Simulation summary

* Pb3Cu2Zn2P4 (P-3m1): HSE06 hybrid DFT (remark: doubtful: it includes the strain energy of another functional's geometry) energy of formation -0.09 eV per atom
* Ba2SrIn3Si3H3 (R3): DFT-LDA (remark: doubtful: it includes the strain energy of another functional's geometry) energy of formation -0.42 eV per atom
* Ag5HCl4 (I4/mmm): GGA-PBEsol shear modulus (Hill average) 6.79 GPa, Young's modulus (Hill average) 19.33 GPa, elastic constant C11 67.58 GPa, elastic constant C12 54.16 GPa, elastic constant C13 32.58 GPa, elastic constant C33 39.81 GPa
* Ti6O (P-31c), -1% biaxial strain parallel to (0001): r2SCAN meta-GGA volume 15.1 Å³ per atom [experiment: unstrained Ti6O (P-31c): volume = 15.49 Å³/atom (diffraction)]
* ordered AlAs0.8Sb0.2 (I-4), under uniaxial strain of +2.25% in the [001] direction, other dimensions fixed: PET-MAD-S 1.6 (machine-learned potential) energy relative to the unstrained cell 3.745 meV/atom, uniaxial stress, positive in tension 2.167 GPa
* Ta3W (Immm): GGA-PBEsol density of states within about 0.2 eV of the Fermi level 0.935 states/eV per atom, mean Fermi velocity 5.117 10⁵ m/s
* BiH3 (Ama2): sX-LDA volume 16.3 Å³ per atom
* YRu2Hg3 (P6/mmm), on the lattice of YRu2Zn3: WC density of states within about 0.2 eV of the Fermi level 1.153 states/eV per atom, largest spin moment on one atom 0.000 μB
* Ca4TeSF4 (Cmmm), under uniaxial strain of +2.4% in the [010] direction, other dimensions fixed: HSE06 hybrid DFT computed band gap 3.21 eV
* ordered TiS0.8Se1.2 (C2/m), ordering with C2/m symmetry, 53% of pairs unlike: r2SCAN+D3(BJ) energy of formation -1.41 eV per atom
* beryllium oxide (BeO) (P42/mnm): r2SCAN-L volume 7.2 Å³ per atom [experiment: volume = 6.97 Å³/atom (diffraction)]
* W3Nb3Pt2 (Pmm2): GGA-PBEsol lowest optical phonon at the zone centre (negative if imaginary) 69.54 cm⁻¹
* Pt3Pd7 (Amm2): EAM (force field) bulk modulus 223 GPa
* zinc tungstate (ZnWO4) (Pnc2): HSE06 hybrid DFT computed band gap 4.09 eV
* ordered Zr0.5Ti0.5S1.75Se0.25 (Cm): r2SCAN meta-GGA (remark: doubtful: the gap is so narrow that the bands may be inverted) mean electron mass 0.49 electron masses
* ordered GaTe0.5Se0.5 (P3m1), ordering with P3m1 symmetry, 0% of pairs unlike: HSE06+D3 computed band gap 1.32 eV [experiment: GaTe0.5Se0.5 (alloy, monoclinic, C2/m): band gap = 1.8 eV (nanostructure, photoluminescence)]
* MnRuBr6 (C2/m), keeping the CuRuBr6 lattice: rev-vdW-DF2 density of states within about 0.2 eV of the Fermi level 0.768 states/eV per atom, spin polarisation near the Fermi level -22.52 %, largest spin moment on one atom 3.893 μB
* Fe2PtAu3Ir2 (Pmmm), -0.8% biaxial strain parallel to (010): PBEsol+DMFT largest lasting moment of a d shell in the paramagnet 2.770 μB, largest instantaneous moment of a d shell 2.935 μB
* Pb2MgSi2O7 (P-421m): GGA-PBEsol computed band gap 2.79 eV
* InGaAlTe4 (P-421m), ordering with P-4 symmetry, 33% of pairs unlike: r2SCAN meta-GGA density of states within about 0.4 eV of the Fermi level 0.258 states/eV per atom
* CuNbO3 (C2/m), under uniaxial strain of +4.5% in the [100] direction, other dimensions fixed: GGA-PBEsol energy relative to the unstrained cell 7.629 meV/atom, uniaxial stress, positive in tension 4.575 GPa
* cesium tetraiodozincate (Cs2ZnI4) (P21/m): HSE06 hybrid DFT computed smallest direct gap 4.215 eV
* Ag3NO4 (P-43m): AM05 energy of formation 0.04 eV per atom
* In2Al4As3P3 (P3m1), -1.5% biaxial strain parallel to (0001): optPBE-vdW hole mass (harmonic mean over directions) 0.261 m_e
* MgTlO6Br (P-31m): GGA-PBEsol volume 12.6 Å³ per atom
* VPdGa (P63/mmc): rMS-RPBEl (remark: not the ground state; doubtful) volume 14.2 Å³ per atom
* Sc2GeTe (P-3m1): DFT-LDA density of states within about 0.4 eV of the Fermi level 0.681 states/eV per atom
* sodium hydrogen sulfide (NaHS) (P21/m): HSE06 hybrid DFT volume 17.3 Å³ per atom
* niobium disulfide (NbS2) (P-6m2), +4.5% shear deformation between [11-20] and [1-100]: r2SCAN+D3(BJ) density of states within about 0.4 eV of the Fermi level 0.676 states/eV per atom, energy relative to the unstrained cell 6.996 meV/atom, shear stress 2.666 GPa
* Na2AlH5 (P4/mmm), +3.6% biaxial strain in the (110) plane, other dimensions held: AM05 mean electron mass 0.43 electron masses
* AlNi (C2/m), +3% biaxial strain parallel to (001): MACE-MPA-0 (machine-learned potential) volume 13.6 Å³ per atom [experiment: unstrained AlNi (Pm-3m): volume = 11.96 Å³/atom (diffraction)]
* Ni2Ag2Cu3Al3 (Cm): EAM (force field) (remark: without LO-TO splitting) top optical phonon 287 cm⁻¹